Computed values

formula	symmetry	measured	theory	V/N [Å³ per atom]
NaSrN	P-62m	-	DFT (r2SCAN)	16.8
RaIrF6	R-3	-	DFT (r2SCAN)	15.1
Ta2O3Cl4	C2/m	-	r2SCAN+D4	21.5
Y5Fe2Te2	Cmcm	volume 25.20 Å³/atom (diffraction)	DFT (r2SCAN)	25.7
Hf2RuAl3	R-3m	-	DFT (PBE)	16.9
Zr2Si	I4/mcm	volume 19.29 Å³/atom (diffraction)	DFT (r2SCAN)	19.4
NaTiF3	Fddd	-	r2SCAN+U	14.1
L21 Ru2NbGa	-	-	DFT (PBEsol)	14.4